Calculated properties

| formula | symmetry | system | theory | remark | result | measured |
|---|---|---|---|---|---|---|
| (100)-oriented cubic STO surface | - | - | DFT-r2SCAN | - | E_surf 1.2 J/m^2 | - |
| ThRhCd2 | Cmcm | (010) surface | DFT-r2SCAN | - | E_vac − EF 3.5 eV | - |
| AlB2-type titanium diboride | P6/mmm | - | DFT-r2SCAN | - | ΔHf -1.1 eV/atom | formation enthalpy = -315.9 kJ/mol, or -1.091 eV/atom (hexagonal, 298 K) |
| Mg6NiO8 | Fm-3m | - | r²SCAN+U | - | ΔHf -2.6 eV/atom | - |
| Li4Ca3P4 | Immm | - | derived from AMSET without the carriers' screening of phonons (r²SCAN's bands fitted to HSE06's, with spin-orbit coupling), and from the phonons' Boltzmann equation (r²SCAN) | - | ZT_max (n-type, T = 600 K, κph scaled from 300 K) 0.1989 | - |
| KNi3S3 | P6_3/m | - | r²SCAN+rVV10 | - | unscreened plasma frequency along b 0.44 eV; plasma frequency along the c axis 4.13 eV; intraband plasma frequency maximised over crystal directions 4.13 eV | - |
| Tm3Ru2Ge3 | Cmcm | gap: HSE06, wavelength: 365, period: 100, width: 30, height: 150 | PBEsol, with independent particles | - | 365 nm refractive index (RI) of the film 2.76; extinction coefficient k of the film at 365 nm 2.31 | - |
| Sm2Fe15Al2N3 | R-3m | - | DFT-r2SCAN | - | elastic shear modulus 88 GPa; Young modulus 222 GPa | - |
| B20 CoSi | P213 | - | r²SCAN, with independent particles | - | extinction coefficient k of the film at 248 nm 1.84; 248 nm refractive index (RI) of the film 3.31 | - |
| Sc2WO6 | P42/mnm | - | perturbation theory (r²SCAN) | - | optical dielectric constant (AMSET input) 5.1 | - |
| lanthanum stannate pyrochlore | - | - | DFT-r2SCAN | - | compression modulus 177 GPa | bulk modulus = 190 GPa (polycrystal, ultrasonic resonance) |
| MnP-type nickel monosilicide | Pnma | - | DFT-r2SCAN | - | compression modulus 181 GPa | bulk modulus = 165 GPa (powder, 300 K, synchrotron X-ray diffraction in a diamond anvil cell) |
| stannite Cu2BeSnS4 | - | - | Boltzmann equation in r²SCAN | - | BTE-calculated mean phonon thermal conductivity κph at 300 K using the r²SCAN functional 7.12 W/(m K); lowest directional κL at 300 K (r2SCAN, phonon BTE) 6.88 W/(m K); κph anisotropy ratio (max/min, 300 K, r2SCAN-BTE) 1.05; mean relative phonon linewidth at 300 K (BTE, r2SCAN) 2.26 %; relative coherence contribution to the lattice thermal conductivity at 300 K (BTE, r2SCAN) 1.87 % | - |
| Hf2NbSi2 | P4/mbm | - | DFT-r2SCAN | - | ΔHf -0.9 eV/atom | - |
| Ag2In2SeS3 | C2 | - | ensemble Monte Carlo (on r²SCAN's valleys corrected by HSE06) | - | transient electron drift velocity averaged over the initial 50 nm at 100 kV/cm 3.38 10⁷ cm/s; electron drift velocity at 100 kV/cm 0.93 10⁷ cm/s | - |
| Mg5Te4S | I-4m2 | - | r²SCAN+rVV10 | - | min ω_opt(Γ) 41 cm⁻¹; maximum zone-center phonon frequency with LO-TO splitting 336 cm⁻¹; average frequency of the IR-active modes 258 cm⁻¹ | - |
| YPdF6 | P-1 | - | r²SCAN+rVV10 | - | compression modulus 33 GPa | - |
| ScIn3S6 | I4_1/amd | - | DFT-r2SCAN | - | static dielectric constant κ 13 | - |
| Zn4SeS3 | P-43m | - | r²SCAN+rVV10 | - | crystal density 4.51 g/cm^3; energy relative to the most stable decomposition products 8 meV per atom; cohesive energy 3.26 eV/atom | - |
| Lu2MgS4 | Fd-3m | - | DFT-r2SCAN | - | crystal density 5.08 g/cm^3; energy relative to the most stable decomposition products -13 meV per atom; cohesive energy 5.32 eV/atom | - |
| Ca2ScO3 | P-3m1 | - | vdW-DF-cx | - | crystal density 3.85 g/cm^3; energy relative to the most stable decomposition products 35 meV per atom; D(EF) 0.21 per eV per atom | - |
| In3Sn10Bi3 | P-62m | - | r²SCAN+rVV10 | - | ΔHf 0.2 eV/atom | - |
| Ca4Mg3H14 | P-62m | - | DFT-r2SCAN | - | net magnetic moment μ 0.0 μB per atom | - |
| BiHg2I2 | P2_1/c | - | HSE06 with spin-orbit coupling | - | calculated Eg 1.5 eV | - |
| Ba6Ni25S27 | Pm-3m | - | DFT-r2SCAN | the magnetic order is undecided | maximum local magnetic moment 0.95 μB; magnetisation μ0M 0.01 T; magnitude of the spin polarization at the Fermi level 1 %; energy advantage of parallel spin alignment over the best alternative arrangement -4 meV per magnetic atom | - |
| CrTiO4(SO4) | P1 | - | r²SCAN+U | - | net magnetic moment μ 0.0 μB per atom | - |
| MgPd2Pt5 | I4/mmm | - | the Boltzmann equation for a metal (r²SCAN, scaled by Ziman's formula, with PBEsol's spin-orbit correction) | - | phonon-limited resistivity at 77 K from the Ziman formula (r2SCAN, including any spin-orbit correction) 4.23 μΩ·cm | - |
| Cu3GaS4 | I-42m | - | DFT-r2SCAN | without scattering by electrons; metallic, and in good metals electrons carry most of the heat; the lattice part leaves out scattering by electrons, so may be too high | κel at 300 K from the Wiedemann–Franz relation 26.00 W/(m K); lattice contribution to the thermal conductivity along a at 300 K (Boltzmann transport, r2SCAN functional) 21.03 W/(m K); lattice thermal conductivity along the b axis at 300 K (BTE, r2SCAN) 21.03 W/(m K); κL along c at 300 K (r2SCAN-BTE) 22.44 W/(m K); isotopically pure average lattice thermal conductivity at 300 K (r2SCAN, BTE) 21.89 W/(m K); lattice thermal conductivity along the most conductive direction at 300 K (BTE, r2SCAN) 22.44 W/(m K) | - |
| SrCu3Sn4O12 | Im-3 | - | r²SCAN+U with the gap of HSE06, with independent particles | - | extinction coefficient k of the film at 365 nm 0.00; 365 nm refractive index (RI) of the film 2.28 | - |
| La6WO12 | R-3 | - | r²SCANh | - | ΔHf -3.5 eV/atom | La6WO12 (phase not stated): formation enthalpy = -6412 kJ/mol, or -3.4977 eV/atom |
| LiBaSb | P6_3/mmc | - | r²SCAN+rVV10 | - | net magnetic moment μ 0.0 μB per atom | - |
| BiSb3Se6 | P21/m | - | r²SCAN+rVV10 | - | ΔHf -0.3 eV/atom | - |